{"compound": "tetragonal FrLiMgTe2", "space_group": "I-4m2", "system": "neutral point defect V_Mg, 25-atom simulation cell", "method": "hybrid DFT (HSE06)", "calculated largest eigenvalue gap in the neighborhood of the Fermi level [eV]": 2.378, "calculated energy gap between occupied and unoccupied states [eV]": 0.205, "total spin magnetic moment of the cell [μB]": 2, "maximum local spin moment [μB]": 0.307}
{"compound": "monoclinic Cu2GeO4", "space_group": "C2/c", "system": "point defect Nb_Ge, 1 of 4 replaced", "method": "DFT (LDA)", "remark": "doubtful", "calculated largest eigenvalue gap in the neighborhood of the Fermi level [eV]": 0.749}
{"compound": "rhombohedral CuHf2InO6", "space_group": "R3", "system": "neutral point defect V_Hf (site 1 of 2), 40-atom simulation cell", "method": "rVV10", "remark": "doubtful: the moment doesn't fit the electron count, so bands are partly filled on this k-mesh", "calculated largest eigenvalue gap in the neighborhood of the Fermi level [eV]": 1.744, "calculated energy gap between occupied and unoccupied states [eV]": 0.000}
{"compound": "orthorhombic CuGeO3", "space_group": "Pmma", "system": "Sn substituting for Cu, 1 in 6", "method": "hybrid DFT (HSE06)", "remark": "not the ground state; doubtful: the moment doesn't fit the electron count, so bands are partly filled on this k-mesh", "calculated largest eigenvalue gap in the neighborhood of the Fermi level [eV]": 1.562, "calculated energy gap between occupied and unoccupied states [eV]": 0.000, "total spin magnetic moment of the cell [μB]": 3.25, "maximum local spin moment [μB]": 0.692, "measured": "undoped CuGeO3 (Pmma): optical gap 3.5 eV (roughly, at an unstated temperature, from the absorption edge)"}
{"compound": "3R-gallium(II) selenide", "system": "point defect Ru_Se (site 2 of 2), 1 of 14 replaced", "method": "hybrid DFT (HSE06)", "remark": "doubtful", "calculated largest eigenvalue gap in the neighborhood of the Fermi level [eV]": 0.788, "measured": "undoped GaSe (R3m): band gap 2.0 eV"}
{"compound": "orthorhombic AlIn6Sb7", "space_group": "Imm2", "system": "neutral point defect Al_Sb (site 4 of 4), 28-atom simulation cell", "method": "hybrid DFT (HSE06)", "calculated largest eigenvalue gap in the neighborhood of the Fermi level [eV]": 0.287, "calculated energy gap between occupied and unoccupied states [eV]": 0.000}
{"compound": "orthorhombic CdO8Si2Zn3", "space_group": "Imm2", "system": "point defect Sn_Si, 1 of 4 replaced", "method": "B1WC", "calculated largest eigenvalue gap in the neighborhood of the Fermi level [eV]": 2.871, "calculated energy gap between occupied and unoccupied states [eV]": 2.871}
{"compound": "WCl2Br2", "space_group": "Immm", "system": "neutral W-on-Br antisite (site 1 of 2), 30-atom cell", "method": "hybrid DFT (HSE06)", "remark": "doubtful", "calculated largest eigenvalue gap in the neighborhood of the Fermi level [eV]": 0.591}